DFT results

| formula | space group | case | theory | remark | result | experiment |
|---|---|---|---|---|---|---|
| AlB2-type ScB2 | P6/mmm | - | DFT-LDA | - | DOS within ~0.4 eV of E_F 0.305 states/eV per atom | - |
| BaAl2ZrO6 | P-3m1, #164 | - | GGA-PBEsol | without LO-TO splitting | highest phonon wavenumber at q = 0 (without LO–TO splitting) 953 cm-1 | - |
| BaWO4 | I41/amd, #141 | - | r²SCAN | - | aggregate shear-wave velocity V_S 1.559 km/s; Debye temperature from elastic constants 195.5 K | - |
| LaYCN2O2 | P3m1 | - | GGA-PBEsol | without LO-TO splitting | highest phonon wavenumber at q = 0 (without LO–TO splitting) 2091 cm-1 | - |
| Nb8Ag | I4/mmm | +0.5% biaxial strain in the (001) plane | GGA-PBEsol | without LO-TO splitting | highest phonon wavenumber at q = 0 (without LO–TO splitting) 225 cm-1 | - |
| Na2CaSnSTe3 | Cm | +2% biaxial strain in the (100) plane | r²SCAN | - | minimum optical phonon frequency ω_min at the Γ point (imaginary modes negative) 32.79 cm-1; mean electronic dielectric constant ε_∞ 4.487; long-wavelength index of refraction (isotropic average) 2.118 | - |
| TiNb2MoN4 | Pmm2, #25 | - | rev-vdW-DF2 | - | formation energy from the elements -1.29 eV atom⁻¹ | - |
| MgCdZn2S4 | Cm, #8 | - | r2SCAN+D4 | doubtful: it includes the strain energy of another functional's geometry | enthalpy of mixing ΔH_mix from the Cm end members CdZnS2 and MgZnS2 1.217 meV per atom | - |
| GeAs2Te4 | R-3m, #166 | -2.4% uniaxial strain parallel to [1-100] | DFT-LDA | - | minimum optical phonon frequency ω_min at the Γ point (imaginary modes negative) -30.45 cm-1 | - |
| BaAl2Se4 | Ama2 | - | r2SCAN+D4 | without LO-TO splitting | highest phonon wavenumber at q = 0 (without LO–TO splitting) 398 cm-1 | - |
| CaY2InS | P4/mmm | - | HSE | - | V/N 28.0 Å³/atom | - |
| α-quartz GeO2 | - | +1.6% strain along the [1-100] axis, no transverse cell relaxation | GGA-PBEsol | without LO-TO splitting | highest phonon wavenumber at q = 0 (without LO–TO splitting) 905 cm-1 | unstrained GeO2 (P3121): highest zone-centre phonon = 960 cm⁻¹ (Raman) |
| TiHfCu2Ge4 | P4mm, #99 | - | GGA-PBEsol | - | B_0 132 GPa | - |
| HfZr2Ru3 | P4/mmm | -3% uniaxial strain along [001] | OFR2 | - | V/N 16.6 Å³/atom | - |
| KScMnCl6 | P312, #149 | - | PBEsol+DMFT | - | calculated electronic band gap 3.34 eV | - |
| YSc3In2N6 | P3m1, #156 | (10-10)-plane biaxial strain: +3% | GGA-PBEsol | - | minimum optical phonon frequency ω_min at the Γ point (imaginary modes negative) 60.52 cm-1 | - |